DFT results

With DFT (PBEsol), we obtain for MgSc2Si2 (space group P4/mbm) a V/N of 18.2 A^3/atom.

With PBEsol+D3(BJ), we obtain for Mg3Se2S (space group Cm) a V/N of 24.7 A^3/atom.

Calculations on CoRuMnSi (space group F-43m) with MACE-MPA-0 (machine-learned potential) yield a V/N of 12.2 A^3/atom.

With DFT (PBEsol), we obtain for Zn₃NiCo₂Ir₃Y₆ (space group Imm2) a V/N of 18.6 A^3/atom.

Calculations on HgMgSe₂ (space group Pmn2₁) with PET-OMAD-S (machine-learned potential) yield a V/N of 27.4 A^3/atom.

Calculations on Y₈O₃N₃ (space group C222) with MACE-MPA-0 (machine-learned potential) yield a V/N of 16.7 A^3/atom.

With DFT (r2SCAN), we obtain for AgPd3Zn2Si4 (space group C2) a V/N of 16.4 A^3/atom.

Calculations on Zn₄Cu₂La (space group I4/mmm) with r2SCAN+D3(BJ)+SOC yield a V/N of 15.7 A^3/atom.

Calculations on Cu₄Ti (space group Pnma) with PET-MAD-S 1.6 (machine-learned potential) yield a V/N of 12.4 A^3/atom.

Calculations on CuK₂BrCl₆ (space group I4/mmm) with DFT (PBEsol) yield a V/N of 27.5 A^3/atom.

Calculations on TmCsS₂ (space group R-3m) with DFT (PBEsol) yield a V/N of 27.6 A^3/atom.

Calculations on Ti₂V₂O₇ (space group P-1) with hybrid DFT (HSE06) yield a V/N of 12.1 A^3/atom.

With r2SCAN+D3(BJ)-ATM, we obtain for Nb₂PdTe₆ (space group C2/m) a V/N of 27.5 A^3/atom.

With DFT (PBEsol), we obtain for RuLaBa₂S₃O₃ (space group Fmm2) a V/N of 20.2 A^3/atom.

With DFT (PBEsol), we obtain for SrBa₃Se₃Te (space group Pmmm) a V/N of 35.6 A^3/atom.

Calculations on silver tantalate (space group P4/mbm) with MACE-MPA-0+D3(BJ) (machine-learned potential) yield a V/N of 12.4 A^3/atom. Experiment gives AgTaO3 (R3c) a volume of 12.10 Å³/atom (diffraction).

Calculations on Hf3TiO8 (space group Immm) with PBE0 yield a V/N of 12.0 A^3/atom.

Calculations on CdZnHgSSe₂ (space group P1) with hybrid DFT (HSE06) yield a V/N of 25.9 A^3/atom.

With r2SCAN+SOC, we obtain for W₄B₃ (space group C2/m) a V/N of 11.5 A^3/atom.

With MACE-MPA-0 (machine-learned potential), we obtain for Ir₄Fe₄Cr (space group I4/mmm) a V/N of 13.2 A^3/atom.

With PET-MAD-S 1.6 (machine-learned potential), we obtain for SnAuPd₆ (space group P-6m2) a V/N of 15.9 A^3/atom.

With DFT (PBEsol), we obtain for Pb₂SeTe (space group Pmmn) a V/N of 30.9 A^3/atom.

With DFT (r2SCAN), we obtain for hafnium zirconate (space group I4₁/a) a V/N of 11.1 A^3/atom.

Calculations on IrKS₂ (space group R3m) with DFT (r2SCAN) yield a V/N of 20.2 A^3/atom.